Relaxed structures from a DFT study of Fe on Al's site in LaAlO3 (R-3c)

They can include metastable forms and reference structures, such as a clean host or a free molecule. Learned potentials proposed many of the starting structures, and made any amorphous part.

A periodic cell (Al15FeLa16O48, charge -1), relaxed in r2SCAN with forces of up to 0.25 eV/Å left:
80
Lattice="-5.3688 3.0997 8.7405 -5.3688 -3.0997 -8.7405 0 -6.1993 8.7405" pbc="T T T"
La -5.363 -3.093 -5.527
Al -2.685 -1.55 -4.37
O -5.205 -4.645 -3.281
O -6.791 -2.463 -3.278
O -4.105 -2.177 -3.269
Al -5.369 -3.099 -2.184
La -5.379 -6.245 -1.071
O -6.625 -4.036 -1.096
O -3.937 -3.718 -1.089
O -5.557 -1.551 -1.088
La -8.097 -1.522 -1.069
La -2.635 -1.528 -1.074
Al -2.685 -4.65 0.001
Al -5.37 0 0.001
Fe -0.002 -0.001 0
O -5.191 -7.68 1.134
O -6.802 -5.56 1.097
O -4.109 -5.256 1.109
O -7.867 -3.104 1.098
La -5.374 -3.104 1.071
O -2.512 -3.108 1.094
O -9.429 -0.962 1.137
O -4.126 -0.931 1.101
O -6.784 -0.62 1.103
O -1.488 -0.647 1.142
Al -5.375 -6.174 2.204
Al -8.031 -1.558 2.204
Al -2.704 -1.569 2.202
O -6.638 -7.118 3.281
O -3.948 -6.815 3.295
La -8.074 -4.664 3.27
La -2.662 -4.661 3.278
O -5.555 -4.648 3.286
O -9.3 -2.481 3.291
O -3.943 -2.491 3.277
O -6.617 -2.171 3.281
O -1.259 -2.188 3.283
O -8.22 -0.002 3.289
La -5.372 0.027 3.273
O -2.863 -0.015 3.298
Al -5.37 -3.101 4.37
Al -0.001 -3.1 4.371
Al -2.685 1.55 4.371
O -7.874 -6.186 5.445
O -6.79 0.617 5.447
La -5.368 -6.226 5.468
O -2.519 -6.199 5.454
O -9.48 -4.01 5.46
O -4.125 -4.03 5.46
O -6.798 -3.708 5.465
O -1.438 -3.719 5.451
O -5.184 -1.553 5.454
La -8.079 -1.534 5.469
La -2.666 -1.541 5.474
O -4.1 0.916 5.462
Al -8.035 -4.631 6.54
Al -2.71 -4.641 6.537
Al -5.365 -0.028 6.538
O -9.251 -5.551 7.602
O -3.955 -5.581 7.639
O -6.613 -5.267 7.642
O -1.312 -5.238 7.604
O -2.873 -3.096 7.645
O -6.63 -0.945 7.633
O -3.937 -0.639 7.645
O -5.547 1.48 7.607
O -8.227 -3.094 7.65
La -5.364 -3.093 7.669
Al -2.685 -1.55 8.741
La -8.104 -4.676 9.82
La -2.642 -4.676 9.812
O -5.182 -4.648 9.829
O -6.802 -2.483 9.832
O -4.115 -2.163 9.839
La -5.364 0.046 9.813
Al -5.37 -3.101 10.926
O -6.634 -4.022 12.012
O -3.948 -3.739 12.02
O -5.535 -1.554 12.023
La -5.372 -3.104 14.267

A periodic cell (Al15FeLa16O48, charge -1, atomic moments summing to 2 μB), relaxed in r2SCAN:
80
Lattice="-5.3688 3.0997 8.7405 -5.3688 -3.0997 -8.7405 0 -6.1993 8.7405" pbc="T T T"
La -5.37 -3.101 -5.535
Al -2.685 -1.55 -4.369
O -5.203 -4.642 -3.282
O -6.784 -2.456 -3.282
O -4.097 -2.179 -3.265
Al -5.366 -3.097 -2.189
La -5.375 -6.218 -1.082
O -6.631 -4.027 -1.105
O -3.943 -3.722 -1.088
O -5.549 -1.554 -1.088
La -8.067 -1.537 -1.072
La -2.651 -1.523 -1.065
Al -2.685 -4.65 0.001
Al -5.37 0 0.001
Fe -0.001 -0.001 0.001
O -5.157 -7.691 1.124
O -6.794 -5.591 1.067
O -4.105 -5.252 1.113
O -7.833 -3.134 1.12
La -5.363 -3.105 1.082
O -2.509 -3.101 1.085
O -9.411 -1.033 1.15
O -4.144 -0.934 1.111
O -6.789 -0.622 1.096
O -1.53 -0.622 1.157
Al -5.372 -6.184 2.193
Al -8.022 -1.575 2.212
Al -2.713 -1.565 2.207
O -6.643 -7.138 3.253
O -3.954 -6.812 3.303
La -8.07 -4.668 3.277
O -5.573 -4.652 3.278
La -2.666 -4.661 3.273
O -9.281 -2.502 3.315
O -3.937 -2.507 3.277
O -6.603 -2.156 3.291
O -1.243 -2.181 3.265
O -8.228 -0.001 3.285
La -5.375 0.028 3.279
O -2.89 -0.023 3.325
Al -5.37 -3.1 4.371
Al -0.001 -3.1 4.371
Al -2.685 1.55 4.371
O -7.85 -6.176 5.417
O -1.458 -3.698 5.427
O -6.785 0.613 5.439
La -5.365 -6.228 5.464
O -2.511 -6.199 5.457
O -9.496 -4.019 5.477
O -4.137 -4.045 5.451
O -6.802 -3.694 5.464
La -8.074 -1.538 5.468
O -5.166 -1.548 5.464
La -2.669 -1.533 5.464
O -4.096 0.938 5.49
Al -8.027 -4.635 6.535
Al -2.718 -4.625 6.53
Al -5.367 -0.017 6.549
O -9.21 -5.578 7.585
O -3.95 -5.579 7.646
O -6.595 -5.266 7.631
O -1.328 -5.167 7.592
O -2.906 -3.065 7.622
O -6.634 -0.948 7.629
O -5.583 1.49 7.618
O -8.231 -3.099 7.658
La -5.375 -3.096 7.662
O -3.945 -0.609 7.675
Al -2.685 -1.55 8.742
La -8.089 -4.676 9.807
La -2.672 -4.663 9.814
O -5.19 -4.646 9.831
O -6.796 -2.477 9.831
O -4.109 -2.172 9.848
La -5.364 0.019 9.825
Al -5.373 -3.103 10.931
O -6.642 -4.021 12.008
O -3.956 -3.744 12.025
O -5.537 -1.558 12.025
La -5.37 -3.1 14.279

A periodic cell (Al15FeLa16O48, charge -1, atomic moments summing to 3.9 μB), relaxed in r2SCAN with forces of up to 0.16 eV/Å left:
80
Lattice="-5.3688 3.0997 8.7405 -5.3688 -3.0997 -8.7405 0 -6.1993 8.7405" pbc="T T T"
La -5.376 -3.092 -5.55
Al -2.685 -1.55 -4.369
O -5.222 -4.642 -3.288
O -6.773 -2.439 -3.284
O -4.083 -2.194 -3.258
Al -5.368 -3.1 -2.197
La -5.367 -6.2 -1.069
O -6.646 -4.011 -1.113
O -3.961 -3.753 -1.091
La -8.046 -1.556 -1.078
O -5.527 -1.557 -1.089
La -2.686 -1.549 -1.073
Al -2.685 -4.65 0.001
Al -5.37 0 0.001
Fe -0.001 0 0.001
O -5.102 -7.623 1.146
O -6.781 -5.575 1.06
O -7.837 -3.134 1.121
La -5.37 -3.101 1.086
O -2.5 -3.077 1.052
O -9.42 -1.042 1.128
O -4.162 -0.93 1.126
O -6.801 -0.623 1.079
O -4.084 -5.21 1.151
O -1.561 -0.596 1.166
Al -5.364 -6.16 2.208
Al -8.029 -1.571 2.203
Al -2.719 -1.562 2.205
O -6.653 -7.14 3.237
O -3.959 -6.785 3.346
La -8.083 -4.667 3.279
La -2.65 -4.66 3.283
O -5.598 -4.645 3.29
O -9.285 -2.492 3.313
O -3.938 -2.524 3.265
O -1.248 -2.19 3.256
O -6.607 -2.145 3.29
O -8.246 0.013 3.257
La -5.375 0.034 3.277
O -2.896 -0.036 3.346
Al -5.37 -3.1 4.371
Al -0.001 -3.1 4.371
Al -2.685 1.55 4.371
O -7.843 -6.164 5.397
O -1.455 -3.708 5.429
O -6.78 0.585 5.396
La -5.363 -6.233 5.464
O -2.493 -6.214 5.486
O -4.132 -4.055 5.452
O -9.491 -4.01 5.487
O -6.802 -3.676 5.477
O -5.142 -1.554 5.451
La -8.089 -1.54 5.46
La -2.657 -1.534 5.464
O -4.086 0.94 5.505
Al -8.02 -4.638 6.537
Al -2.711 -4.629 6.539
Al -5.376 -0.04 6.534
O -9.178 -5.603 7.577
O -6.577 -5.27 7.617
O -1.32 -5.157 7.615
O -2.902 -3.066 7.622
O -6.655 -0.99 7.592
O -5.637 1.423 7.596
O -3.938 -5.577 7.663
O -8.238 -3.123 7.691
La -5.368 -3.099 7.654
O -3.959 -0.625 7.683
Al -2.685 -1.55 8.741
La -8.053 -4.651 9.816
O -5.212 -4.642 9.831
La -2.694 -4.644 9.821
O -6.778 -2.447 9.833
La -5.371 0.001 9.811
O -4.093 -2.189 9.855
Al -5.372 -3.099 10.94
O -6.656 -4.005 12.001
O -3.967 -3.761 12.027
O -5.518 -1.557 12.03
La -5.364 -3.108 14.293

A periodic cell (Al15FeLa16O48, charge +1, atomic moments summing to 1.9 μB), relaxed in r2SCAN:
80
Lattice="-5.3688 3.0997 8.7405 -5.3688 -3.0997 -8.7405 0 -6.1993 8.7405" pbc="T T T"
La -5.365 -3.09 -5.449
Al -2.685 -1.55 -4.37
O -5.22 -4.647 -3.283
O -6.782 -2.448 -3.28
O -4.095 -2.193 -3.27
Al -5.369 -3.101 -2.186
La -5.369 -6.173 -1.091
O -6.647 -4.003 -1.1
O -3.957 -3.754 -1.091
La -8.033 -1.571 -1.096
O -5.516 -1.555 -1.086
La -2.707 -1.558 -1.103
Al -2.685 -4.65 0.001
Al -5.37 0 0.001
Fe -0.001 -0.001 0.001
O -5.187 -7.753 1.097
O -6.778 -5.556 1.088
O -4.099 -5.283 1.111
O -7.899 -3.095 1.094
La -5.368 -3.1 1.095
O -2.519 -3.078 1.077
O -9.481 -0.924 1.079
O -4.088 -0.9 1.092
O -6.786 -0.643 1.1
O -1.401 -0.596 1.073
Al -5.373 -6.17 2.206
Al -8.028 -1.56 2.204
Al -2.705 -1.569 2.202
O -6.64 -7.101 3.27
O -3.958 -6.841 3.282
La -8.059 -4.65 3.283
O -5.535 -4.647 3.288
La -2.679 -4.649 3.279
O -9.318 -2.459 3.272
O -3.953 -2.471 3.272
O -6.63 -2.192 3.284
O -1.262 -2.186 3.262
O -8.212 -0.004 3.276
La -5.362 0.005 3.279
O -2.827 -0.008 3.272
Al -5.37 -3.1 4.371
Al -0.001 -3.1 4.371
Al -2.685 1.55 4.371
O -7.912 -6.192 5.471
La -5.377 -6.204 5.464
O -2.528 -6.195 5.466
O -9.477 -4.014 5.48
O -4.11 -4.009 5.458
O -6.786 -3.729 5.47
O -1.421 -3.741 5.47
O -5.204 -1.553 5.453
La -2.681 -1.552 5.46
La -8.06 -1.55 5.464
O -6.781 0.641 5.46
O -4.098 0.901 5.472
Al -8.034 -4.631 6.54
Al -2.711 -4.64 6.538
Al -5.367 -0.03 6.536
O -3.953 -5.556 7.642
La -5.371 -3.099 7.647
O -2.84 -3.105 7.649
O -6.641 -0.917 7.631
O -5.553 1.553 7.645
O -9.338 -5.603 7.67
O -6.652 -5.3 7.65
O -1.258 -5.276 7.664
O -8.221 -3.122 7.666
O -3.961 -0.644 7.655
Al -2.685 -1.55 8.741
La -8.032 -4.642 9.845
O -5.223 -4.644 9.828
La -2.706 -4.629 9.839
O -6.782 -2.446 9.833
O -4.093 -2.197 9.842
La -5.371 -0.026 9.833
Al -5.37 -3.099 10.929
O -6.644 -4.007 12.013
O -3.957 -3.752 12.023
O -5.52 -1.553 12.025
La -5.373 -3.11 14.193

A periodic cell (Al15FeLa16O48, charge +1, atomic moments summing to 3.9 μB), relaxed in r2SCAN with forces of up to 0.13 eV/Å left:
80
Lattice="-5.3688 3.0997 8.7405 -5.3688 -3.0997 -8.7405 0 -6.1993 8.7405" pbc="T T T"
La -5.362 -3.083 -5.444
Al -2.685 -1.55 -4.369
O -5.221 -4.644 -3.286
O -6.781 -2.444 -3.28
O -4.096 -2.19 -3.265
Al -5.37 -3.101 -2.187
La -5.379 -6.164 -1.093
O -6.654 -3.993 -1.105
O -3.961 -3.758 -1.092
La -8.031 -1.582 -1.087
O -5.517 -1.557 -1.083
La -2.715 -1.558 -1.114
Al -2.685 -4.65 0.001
Al -5.37 0 0.001
Fe -0.001 0 0.001
O -5.163 -7.707 1.123
O -6.775 -5.561 1.077
O -4.088 -5.251 1.127
O -7.883 -3.108 1.102
La -5.369 -3.097 1.098
O -2.499 -3.061 1.057
O -9.456 -0.966 1.107
O -4.067 -0.893 1.081
O -6.769 -0.649 1.111
O -1.37 -0.579 1.073
Al -5.365 -6.165 2.207
Al -8.029 -1.565 2.208
Al -2.699 -1.571 2.198
O -1.247 -2.179 3.244
O -6.643 -7.09 3.28
O -3.956 -6.825 3.304
La -8.057 -4.653 3.279
La -2.679 -4.653 3.283
O -5.546 -4.64 3.287
O -9.302 -2.478 3.296
O -3.948 -2.47 3.265
O -6.625 -2.18 3.293
O -8.223 0.001 3.273
La -5.361 0.004 3.28
O -2.812 -0.003 3.256
Al -5.37 -3.1 4.371
Al -0.001 -3.1 4.371
Al -2.686 1.55 4.371
O -4.114 -4.017 5.45
O -1.436 -3.723 5.446
O -6.784 0.624 5.438
O -7.925 -6.196 5.487
La -5.376 -6.203 5.463
O -2.515 -6.2 5.469
O -9.492 -4.022 5.498
O -6.791 -3.729 5.478
O -5.193 -1.56 5.457
La -8.063 -1.547 5.459
La -2.68 -1.546 5.462
O -4.096 0.888 5.463
Al -8.041 -4.629 6.544
Al -2.711 -4.635 6.534
Al -5.374 -0.035 6.536
O -3.97 -5.551 7.632
O -1.283 -5.234 7.634
La -5.373 -3.104 7.647
O -2.857 -3.091 7.639
O -6.652 -0.948 7.615
O -5.577 1.507 7.62
O -9.37 -5.62 7.669
O -6.673 -5.308 7.661
O -8.241 -3.138 7.685
O -3.964 -0.639 7.665
Al -2.685 -1.55 8.742
O -5.223 -4.644 9.826
La -2.709 -4.617 9.828
O -6.779 -2.442 9.835
O -4.086 -2.206 9.847
La -5.361 -0.036 9.835
La -8.027 -4.641 9.854
Al -5.37 -3.099 10.929
O -6.644 -4.011 12.006
O -3.957 -3.755 12.022
O -5.518 -1.556 12.028
La -5.376 -3.121 14.184

A periodic cell (Al15FeLa16O48, charge +3), relaxed in r2SCAN with forces of up to 0.12 eV/Å left:
80
Lattice="-5.3688 3.0997 8.7405 -5.3688 -3.0997 -8.7405 0 -6.1993 8.7405" pbc="T T T"
Fe -5.37 -3.099 -8.732
La -5.373 -3.096 -5.424
Al -5.368 -6.199 -4.359
Al -2.683 -1.55 -4.359
Al -8.051 -1.55 -4.36
O -5.244 -4.644 -3.276
O -6.771 -2.423 -3.266
O -4.084 -2.212 -3.262
Al -5.367 -3.1 -2.176
La -5.368 -6.146 -1.095
O -6.662 -3.977 -1.093
O -3.972 -3.788 -1.086
La -8.011 -1.576 -1.092
O -5.479 -1.554 -1.075
La -2.731 -1.579 -1.098
Al -8.053 -4.649 0.011
Al -2.683 -4.649 0.011
Al -5.368 0.001 0.011
O -5.19 -7.782 1.077
O -6.754 -5.542 1.092
O -4.088 -5.306 1.121
O -7.923 -3.09 1.103
La -5.369 -3.103 1.108
O -2.541 -3.067 1.078
O -9.509 -0.897 1.073
O -4.083 -0.877 1.113
O -6.792 -0.667 1.097
O -1.384 -0.592 1.102
Al -5.37 -6.164 2.223
Al -8.02 -1.566 2.22
Al -2.713 -1.569 2.221
O -6.642 -7.103 3.262
O -3.968 -6.859 3.29
La -2.686 -4.652 3.29
La -8.053 -4.643 3.29
O -5.523 -4.649 3.297
O -3.963 -2.466 3.275
O -9.327 -2.435 3.282
O -6.633 -2.206 3.287
O -1.277 -2.212 3.271
O -8.201 -0.007 3.276
La -5.365 -0.002 3.292
O -2.82 -0.015 3.299
Al -5.368 -3.099 4.378
O -7.921 -6.182 5.461
La -5.375 -6.194 5.468
O -2.534 -6.192 5.488
O -9.461 -3.989 5.494
O -4.101 -3.994 5.462
O -1.409 -3.763 5.481
O -6.775 -3.733 5.476
La -8.045 -1.551 5.472
La -2.691 -1.556 5.472
O -5.214 -1.548 5.454
O -6.765 0.661 5.471
O -4.096 0.908 5.498
Al -8.018 -4.627 6.539
Al -2.721 -4.63 6.539
Al -5.364 -0.04 6.537
O -6.653 -5.323 7.65
La -5.367 -3.097 7.639
O -6.649 -0.893 7.642
O -9.35 -5.606 7.659
O -3.941 -5.536 7.665
O -1.228 -5.297 7.687
O -8.198 -3.133 7.686
O -2.812 -3.107 7.659
O -3.981 -0.653 7.671
O -5.541 1.583 7.681
O -5.252 -4.644 9.837
O -6.763 -2.412 9.847
La -7.997 -4.621 9.862
La -2.721 -4.623 9.853
O -4.076 -2.223 9.854
La -5.37 -0.051 9.858
Al -5.37 -3.099 10.939
O -6.648 -3.987 12.03
O -3.966 -3.776 12.031
O -5.494 -1.556 12.041
La -5.367 -3.101 14.187

A periodic cell (Al15FeLa16O48, charge +3, atomic moments summing to 3.8 μB), relaxed in r2SCAN with forces of up to 0.21 eV/Å left:
80
Lattice="-5.3688 3.0997 8.7405 -5.3688 -3.0997 -8.7405 0 -6.1993 8.7405" pbc="T T T"
La -5.366 -3.1 -5.426
Al -2.685 -1.551 -4.37
O -5.241 -4.651 -3.278
O -6.771 -2.433 -3.281
O -4.084 -2.216 -3.274
Al -5.368 -3.097 -2.186
La -5.374 -6.144 -1.104
O -6.654 -3.979 -1.094
O -3.965 -3.779 -1.097
La -8.006 -1.582 -1.108
O -5.482 -1.551 -1.088
La -2.738 -1.564 -1.111
Al -2.686 -4.649 0.001
Al -5.37 0 0
Fe -0.001 0 0.002
O -5.198 -7.789 1.069
O -6.764 -5.55 1.083
O -4.095 -5.32 1.1
O -7.927 -3.094 1.1
La -5.371 -3.102 1.098
O -2.543 -3.077 1.078
O -9.511 -0.9 1.065
O -4.083 -0.881 1.103
O -6.793 -0.666 1.086
O -1.391 -0.602 1.078
Al -5.378 -6.163 2.213
Al -8.016 -1.562 2.213
Al -2.713 -1.572 2.212
O -6.645 -7.096 3.258
O -3.978 -6.863 3.278
La -2.69 -4.656 3.281
La -8.061 -4.646 3.286
O -5.52 -4.642 3.284
O -3.96 -2.459 3.28
O -9.326 -2.433 3.272
O -6.63 -2.205 3.28
O -1.275 -2.207 3.265
O -8.197 -0.003 3.265
La -5.368 0.006 3.284
O -2.812 -0.01 3.276
Al -5.37 -3.1 4.372
Al 0 -3.101 4.37
Al -2.685 1.55 4.371
La -8.045 -1.547 5.45
O -7.93 -6.19 5.466
La -5.384 -6.203 5.465
O -2.546 -6.196 5.477
O -9.468 -3.991 5.485
O -4.104 -4 5.454
O -1.414 -3.766 5.471
O -6.78 -3.74 5.462
O -5.219 -1.557 5.457
La -2.687 -1.551 5.466
O -6.765 0.666 5.47
O -4.095 0.898 5.483
Al -8.025 -4.629 6.529
Al -2.723 -4.637 6.53
Al -5.361 -0.037 6.528
O -6.659 -5.315 7.645
La -5.359 -3.103 7.632
O -2.81 -3.106 7.642
O -6.643 -0.882 7.642
O -9.347 -5.597 7.667
O -3.945 -5.536 7.655
O -1.225 -5.3 7.676
O -8.195 -3.123 7.664
O -3.978 -0.646 7.665
O -5.539 1.588 7.675
Al -2.685 -1.55 8.741
O -5.254 -4.648 9.83
La -2.727 -4.619 9.843
O -6.77 -2.423 9.831
O -4.086 -2.221 9.835
La -8.001 -4.634 9.861
La -5.369 -0.055 9.856
Al -5.372 -3.102 10.928
O -6.654 -3.982 12.018
O -3.968 -3.771 12.02
O -5.5 -1.551 12.021
La -5.371 -3.102 14.167

A periodic cell (Al15FeLa16O48, charge -3), relaxed in r2SCAN with forces of up to 0.16 eV/Å left:
80
Lattice="-5.3688 3.0997 8.7405 -5.3688 -3.0997 -8.7405 0 -6.1993 8.7405" pbc="T T T"
La -5.373 -3.1 -5.697
Al -5.358 -6.186 -4.354
Al -2.693 -1.543 -4.35
O -5.214 -4.638 -3.282
O -6.791 -2.44 -3.255
O -4.096 -2.174 -3.253
Al -5.364 -3.107 -2.196
O -6.61 -4.032 -1.096
O -3.934 -3.69 -1.084
La -8.091 -1.478 -1.076
O -5.556 -1.545 -1.087
La -5.339 -6.374 -1.021
La -2.645 -1.478 -1.049
Al -8.043 -4.65 -0.01
La -5.366 -3.114 1.049
O -6.799 -5.56 1.087
O -4.089 -5.232 1.122
O -7.834 -3.127 1.118
O -2.491 -3.106 1.068
O -9.372 -0.981 1.135
O -4.146 -0.931 1.103
O -6.772 -0.611 1.101
O -5.196 -7.635 1.214
O -1.529 -0.647 1.207
Al -5.374 -6.155 2.222
Al -8.018 -1.558 2.198
Al -2.711 -1.574 2.209
O -3.943 -2.527 3.237
O -6.66 -7.103 3.315
O -3.95 -6.781 3.339
La -8.079 -4.666 3.264
La -2.646 -4.657 3.268
O -5.584 -4.639 3.275
O -9.285 -2.476 3.302
O -1.261 -2.212 3.293
O -6.608 -2.15 3.279
O -8.217 0.017 3.289
La -5.369 0.035 3.268
O -2.893 -0.038 3.352
Al -5.363 -3.099 4.353
Al -2.692 1.536 4.396
O -9.443 -3.97 5.448
O -4.124 -4.034 5.426
O -6.781 -3.709 5.444
O -5.144 -1.562 5.413
O -6.774 0.618 5.438
O -7.915 -6.183 5.479
La -5.362 -6.236 5.464
O -2.556 -6.19 5.476
O -1.421 -3.736 5.452
La -8.1 -1.539 5.485
La -2.637 -1.521 5.483
O -4.095 0.877 5.494
Al -8.017 -4.588 6.538
Al -2.73 -4.616 6.526
Al -5.371 -0.091 6.529
O -4.002 -5.555 7.624
O -6.601 -5.268 7.621
O -8.192 -3.034 7.621
O -2.914 -3.049 7.599
O -6.633 -1.064 7.556
O -3.917 -0.635 7.65
O -1.443 -5.119 7.729
La -5.371 -3.106 7.668
O -9.158 -5.31 7.766
O -5.665 1.165 7.816
Al -5.376 -6.183 8.744
Al -8.035 -1.544 8.722
La -8.15 -4.682 9.826
La -2.588 -4.704 9.821
O -5.185 -4.639 9.819
O -6.791 -2.472 9.828
O -4.097 -2.172 9.835
La -5.339 0.066 9.848
Al -5.365 -3.102 10.894
O -6.655 -4.007 11.987
O -3.938 -3.767 11.992
O -5.51 -1.526 11.976
La -5.363 -3.101 14.121
Fe -5.361 -3.273 16.418

A periodic cell (Al15FeLa16O48, charge -2, atomic moments summing to 3.1 μB), relaxed in r2SCAN with forces of up to 0.11 eV/Å left:
80
Lattice="-5.3688 3.0997 8.7405 -5.3688 -3.0997 -8.7405 0 -6.1993 8.7405" pbc="T T T"
La -5.385 -3.084 -5.5
Al -2.685 -1.55 -4.37
O -6.673 -2.469 -3.412
O -5.217 -4.731 -3.159
O -3.993 -2.327 -3.235
Al -5.358 -3.106 -2.176
O -5.538 -1.487 -1.184
La -5.384 -6.302 -1.068
O -6.738 -3.875 -1.124
La -8.073 -1.529 -1.102
La -2.624 -1.499 -1.056
O -4.038 -3.716 -0.958
Al -2.685 -4.65 0.001
Al -5.37 0 0.001
Fe -0.002 0 0.001
O -6.696 -5.594 0.939
O -9.229 -1.016 0.971
O -4.015 -0.917 0.961
La -5.359 -3.105 1.064
O -4 -5.383 1.15
O -7.842 -3.214 1.236
O -2.517 -3.17 1.188
O -6.638 -0.779 1.162
O -1.408 -0.779 1.249
O -5.174 -7.733 1.324
Al -5.372 -6.162 2.218
Al -8.019 -1.568 2.211
Al -2.72 -1.565 2.22
O -6.761 -6.971 3.246
O -5.574 -4.562 3.171
O -9.439 -2.312 3.244
O -4.083 -2.342 3.222
O -8.236 0.092 3.162
O -2.881 0.06 3.221
La -8.073 -4.664 3.267
La -2.657 -4.659 3.262
La -5.376 0.013 3.264
O -4.051 -6.768 3.474
O -6.749 -2.155 3.457
O -1.398 -2.201 3.453
Al -5.37 -3.1 4.371
Al -0.001 -3.1 4.371
Al -2.685 1.55 4.371
O -9.341 -3.999 5.29
O -3.99 -4.044 5.285
O -6.69 0.567 5.269
O -7.857 -6.26 5.522
La -5.363 -6.212 5.48
O -6.657 -3.858 5.52
O -1.301 -3.888 5.499
La -8.085 -1.544 5.478
La -2.665 -1.536 5.475
O -3.977 0.771 5.496
O -2.504 -6.292 5.579
O -5.166 -1.638 5.571
Al -8.019 -4.635 6.523
Al -2.722 -4.632 6.531
Al -5.367 -0.037 6.524
O -5.566 1.533 7.418
O -9.331 -5.42 7.494
O -2.897 -2.986 7.507
O -4.101 -5.421 7.581
O -8.222 -3.029 7.554
O -6.738 -0.817 7.592
La -5.379 -3.096 7.675
O -6.725 -5.282 7.783
O -1.51 -5.183 7.771
O -4.044 -0.607 7.803
Al -2.685 -1.55 8.742
O -6.7 -2.482 9.7
La -8.114 -4.7 9.8
La -2.668 -4.671 9.844
La -5.353 0.102 9.813
O -5.201 -4.713 9.927
O -4.001 -2.324 9.866
Al -5.381 -3.094 10.918
O -5.523 -1.469 11.902
O -6.747 -3.872 11.977
O -4.066 -3.73 12.153
La -5.354 -3.117 14.241

A periodic cell (Al15FeLa16O48, atomic moments summing to 1 μB), relaxed in r2SCAN with forces of up to 0.21 eV/Å left:
80
Lattice="-5.3688 3.0997 8.7405 -5.3688 -3.0997 -8.7405 0 -6.1993 8.7405" pbc="T T T"
La -5.371 -3.103 -5.486
Al -2.685 -1.55 -4.369
O -5.209 -4.643 -3.283
O -6.787 -2.455 -3.28
O -4.099 -2.182 -3.268
Al -5.37 -3.096 -2.186
La -5.362 -6.196 -1.091
O -6.637 -4.021 -1.101
O -3.949 -3.738 -1.092
O -5.538 -1.554 -1.084
La -8.069 -1.54 -1.085
La -2.671 -1.547 -1.08
Al -2.685 -4.65 0.001
Al -5.37 0 0.001
Fe -0.001 0 0.001
O -5.187 -7.72 1.103
O -6.788 -5.558 1.09
O -4.106 -5.27 1.108
O -7.884 -3.098 1.093
La -5.37 -3.101 1.087
O -2.518 -3.095 1.086
O -9.466 -0.946 1.112
O -4.112 -0.917 1.099
O -6.792 -0.627 1.1
O -1.449 -0.627 1.12
Al -5.373 -6.178 2.2
Al -8.036 -1.559 2.202
Al -2.701 -1.565 2.2
O -6.638 -7.117 3.269
O -3.954 -6.831 3.287
La -8.06 -4.658 3.281
O -5.544 -4.651 3.289
La -2.676 -4.652 3.276
O -9.311 -2.476 3.278
O -3.949 -2.481 3.274
O -6.624 -2.181 3.281
O -1.264 -2.192 3.277
O -8.217 -0.005 3.283
La -5.364 0.015 3.275
O -2.852 -0.012 3.291
Al -5.37 -3.1 4.371
Al -0.001 -3.1 4.371
Al -2.685 1.55 4.371
O -7.887 -6.187 5.451
La -5.374 -6.213 5.468
O -2.521 -6.194 5.459
O -9.476 -4.008 5.465
O -4.115 -4.017 5.462
O -6.79 -3.718 5.47
O -1.428 -3.725 5.465
La -8.064 -1.549 5.466
O -5.195 -1.549 5.454
La -2.678 -1.542 5.461
O -6.786 0.631 5.455
O -4.102 0.917 5.473
Al -8.038 -4.635 6.542
Al -2.704 -4.641 6.541
Al -5.367 -0.022 6.542
O -9.291 -5.573 7.622
O -3.947 -5.573 7.642
O -6.627 -5.283 7.644
O -1.273 -5.254 7.63
O -2.855 -3.101 7.649
O -6.633 -0.93 7.635
O -5.553 1.519 7.64
O -8.22 -3.105 7.657
La -5.37 -3.101 7.657
O -3.952 -0.642 7.652
Al -2.685 -1.55 8.742
La -8.069 -4.654 9.822
La -2.671 -4.659 9.825
O -5.201 -4.647 9.827
O -6.79 -2.462 9.834
O -4.103 -2.179 9.843
La -5.376 -0.003 9.834
Al -5.369 -3.104 10.928
O -6.64 -4.017 12.01
O -3.952 -3.744 12.022
O -5.53 -1.557 12.026
La -5.368 -3.099 14.228

A periodic cell (Al15FeLa16O48, atomic moments summing to 2.9 μB), relaxed in r2SCAN with forces of up to 0.28 eV/Å left:
80
Lattice="-5.3688 3.0997 8.7405 -5.3688 -3.0997 -8.7405 0 -6.1993 8.7405" pbc="T T T"
La -5.37 -3.096 -5.467
Al -2.685 -1.55 -4.37
O -5.212 -4.643 -3.283
O -6.787 -2.452 -3.277
O -4.098 -2.18 -3.266
Al -5.37 -3.097 -2.187
La -5.38 -6.196 -1.101
O -6.64 -4.015 -1.104
O -3.954 -3.742 -1.09
La -8.046 -1.551 -1.081
O -5.533 -1.556 -1.082
La -2.697 -1.547 -1.093
Al -2.686 -4.649 0.001
Al -5.37 0 0.001
Fe -0.001 0 0.001
O -5.169 -7.725 1.108
O -6.782 -5.584 1.071
O -4.103 -5.268 1.108
O -7.85 -3.126 1.113
La -5.361 -3.098 1.089
O -2.51 -3.087 1.078
O -9.422 -0.988 1.149
O -4.099 -0.911 1.092
O -6.774 -0.636 1.108
O -1.451 -0.605 1.113
Al -5.371 -6.179 2.197
Al -8.023 -1.574 2.213
Al -2.696 -1.561 2.197
O -6.641 -7.113 3.264
O -3.957 -6.84 3.283
La -8.065 -4.662 3.283
La -2.673 -4.658 3.27
O -5.55 -4.649 3.281
O -9.285 -2.494 3.314
O -3.939 -2.484 3.274
O -6.611 -2.177 3.291
O -1.242 -2.181 3.252
O -8.212 -0.009 3.295
La -5.362 0.015 3.274
O -2.852 -0.013 3.294
Al -5.369 -3.1 4.372
Al -0.001 -3.101 4.371
Al -2.685 1.549 4.371
O -7.89 -6.187 5.449
O -2.53 -6.19 5.446
O -4.128 -4.027 5.45
O -1.455 -3.704 5.428
La -5.382 -6.216 5.467
O -9.497 -4.019 5.491
O -6.801 -3.717 5.467
O -5.19 -1.55 5.461
La -8.066 -1.541 5.471
La -2.679 -1.54 5.462
O -6.781 0.64 5.459
O -4.099 0.915 5.477
Al -8.044 -4.639 6.545
Al -2.716 -4.625 6.53
Al -5.368 -0.021 6.545
O -9.287 -5.594 7.631
O -3.965 -5.566 7.633
O -6.64 -5.289 7.649
O -1.318 -5.209 7.596
La -5.376 -3.104 7.649
O -2.888 -3.074 7.631
O -6.635 -0.933 7.634
O -5.568 1.525 7.635
O -8.228 -3.112 7.664
O -3.957 -0.615 7.672
Al -2.685 -1.55 8.742
La -8.034 -4.653 9.836
O -5.203 -4.643 9.824
La -2.692 -4.649 9.825
O -6.784 -2.457 9.83
O -4.099 -2.186 9.846
La -5.358 -0.003 9.843
Al -5.37 -3.103 10.929
O -6.64 -4.018 12.01
O -3.955 -3.75 12.022
O -5.529 -1.558 12.025
La -5.374 -3.1 14.214
